Simulation summary

When BeSiSb2 [Fdd2] is calculated with PBEsol+D3, the calculated VBM–CBM gap is 0.42 eV.
We ran v2-sregTM on UCuP₂ [I4/mmm, #139] and found that its magnetic moment per atom is 0.48 Bohr magnetons per atom. Experiment gives UCuP2 (I4/mmm) a net moment of 0.245 μB/atom (by magnetic measurements, on a single crystal).
When GeN [Pnnm] is calculated with r2SCAN, the GH is 59.43 GPa, the polycrystalline Young's modulus (Hill) is 142.9 GPa, the isotropic Poisson ratio (VRH) is 0.202, the longitudinal sound velocity vl (polycrystalline) is 5.690 km s⁻¹ and the polycrystalline shear wave velocity is 3.477 km s⁻¹.
We ran SCAN+rVV10 on WAl₂Mo₂C₅ [R3m, #160] and found that its mean density of states in a window of roughly ±0.2 eV centred on EF is 0.353 states/eV per atom.
When KNaBeGeBr₆ [R3, #146] (at the lattice parameters of KNaBeGeCl₆) is calculated with PBEsol (remark: doubtful), the hole effective mass (harmonic mean over directions) is 1.850 m_e.
We ran PET-OMat-S (machine-learned potential) on La3RuIn [Fmmm] and found that its heat of formation is -0.35 eV atom⁻¹.
We ran HSE03 on Al₅PAs₄ [Imm2, #44] and found that its calculated VBM–CBM gap is 1.93 eV.
When Rh8Cu [I4/mmm] (at 12 GPa) is calculated with vdW-DF2, the atomic volume is 14.4 Å3/atom.
We ran MACE-MPA-0 (machine-learned potential) on Rb₃TcO₄ [I-42m, #121] (ε_[100] = -2%, uniaxial) and found that its energy relative to the unstrained structure is 1.240 meV per atom and its σ (uniaxial, tension positive) is -0.874 GPa.
We ran PBEsol on HfSc₂Ga₄ [Immm, #71] and found that its atomic volume is 17.8 Å3/atom.
We ran vdW-DF2 on RhPtAl2 [P4/mmm] and found that its elastic constant C13 is 134.3 GPa, its elastic constant C33 is 201.2 GPa, its elastic constant C44 is 63.82 GPa, its isotropic Poisson ratio (VRH) is 0.337, its longitudinal sound velocity vl (polycrystalline) is 4.930 km s⁻¹ and its polycrystalline shear wave velocity is 2.444 km s⁻¹.
We ran BEEF-vdW on WIr₂Co [Amm2, #38] and found that its atomic volume is 14.0 Å3/atom.